First-principles data

Task: estimate the DFT (r2SCAN) result for Hf3TiO8 (space group C2/m) (-1.6% biaxial strain in the (001) plane).
Answer: maximum first-shell bond length around oxygen 2.090 Å and strain along the (001) plane normal 1.929 %

Q: What does DFT (PBEsol) give for Rb2HfF6 (rubidium hexafluorohafnate(IV)) (space group P-3m1, no. 164)?
A: The static relative permittivity is 9.4.

Q: What does r²SCAN+rVV10 give for NiSe (nickel monoselenide) (space group R-3m, no. 166) (lattice fixed to that of NiTe)?
A: The avg. NN distance rNN is 2.298 Å and the avg. NN distance at the Se site (4 neighbors) is 2.333 Å.

Q: What does r²SCAN+D3(BJ)-ATM give for Sr2CaRuSe6 (space group I4/m)?
A: The mean atomic volume is 25.6 Å³/atom.

Task: estimate the AM05 result for CsRbK2Br4 (space group P2/m, no. 10) (remark: doubtful: it includes the strain energy of another functional's geometry).
Answer: enthalpy of formation -1.79 eV per atom

Q: What does DFT (PBEsol) give for LuSi2TaO8 (space group I-4, no. 82)?
A: The mean atomic volume is 9.7 Å³/atom.

Q: What does PET-OMat-S (machine-learned potential) give for LiZrIrPb (space group F-43m, no. 216)?
A: The K0 is 124 GPa.

Q: What does r²SCAN+rVV10 give for Mo2SSe3 (space group P-3m1, no. 164)?
A: The enthalpy of formation is -0.57 eV per atom.

Task: estimate the hybrid DFT (HSE06) result for BaSrGe4P4 (space group P2/m) (remark: doubtful: it includes the strain energy of another functional's geometry).
Answer: formation energy referenced to the R-3m phases of SrGe2P2 and BaGe2P2 2.329 meV per atom

Task: estimate the optPBE-vdW result for CdCl2-type nickel(IV) oxide (remark: without LO-TO splitting).
Answer: ω_max(Γ) 624 cm^-1

Measurements on unstrained Mn (I-43m) find a volume of 12.20 Å³/atom (diffraction).
Task: estimate the PET-OMAD-S (machine-learned potential) result for Mn (elemental manganese) (space group R-3m, no. 166) ((0001) plane strained biaxially by -1%).
Answer: mean atomic volume 10.2 Å³/atom

Task: estimate the DFT (PBEsol) result for NbW4Mo (space group C2/m, no. 12).
Answer: density of states within about 0.2 eV of the Fermi energy 0.405 states/eV per atom, GH 133.2 GPa, Hill Young's modulus EH 346.7 GPa, Hill-averaged Poisson ratio 0.302, isotropic aggregate VP 5.395 km s⁻¹ and transverse acoustic velocity vT in polycrystalline form 2.875 km s⁻¹